Calculated properties

Crystal & Symmetry & Case & Method & Remark & Result & measured \\
\hline
Ag6Al & C2/m & - & r²SCAN+SOC & - & density of states N(E) averaged over approximately E$_F$ ± 0.2 eV 0.273 states/eV per atom & - \\
perovskite potassium zinc fluoride & - & - & DD-RSH-CAM & - & calculated band-gap energy 10.8 eV & - \\
rhombohedral potassium niobate & - & ε_[1-100] = +1.5%, uniaxial & TM & - & volume per atom 13 A^3/atom & unstrained KNbO3 (P4mm): volume 12.98 Å³/atom (diffraction) \\
tetragonal Sc$_4$Cu$_4$O$_4$SSe$_3$ & P4mm & - & DFT-PBEsol & - & VRH shear modulus G 36.44 GPa; Hill-averaged Young's modulus 97.80 GPa; single-crystal elastic constant C11 197.5 GPa; single-crystal elastic constant C12 76.41 GPa; single-crystal elastic constant C13 64.12 GPa & - \\
Ga3As2Sb & Cmc21 & - & DFT-PBEsol & - & volume per atom 25 A^3/atom & - \\
tetragonal Cu$_2$HgPbS$_4$ & I-42m & under biaxial strain of +2% in the (001) plane & HSEsol & - & volume per atom 22 A^3/atom & - \\
monoclinic RbCsAg$_3$AuSb$_2$ & Cm & - & DFT-PBEsol & - & volume per atom 36 A^3/atom & - \\
orthorhombic Cu$_2$CdHfSe$_2$Te$_2$ & Fmm2 & - & DFT-HSE06 & without LO-TO splitting & highest-frequency Γ mode without LO–TO splitting 227 cm⁻¹ & - \\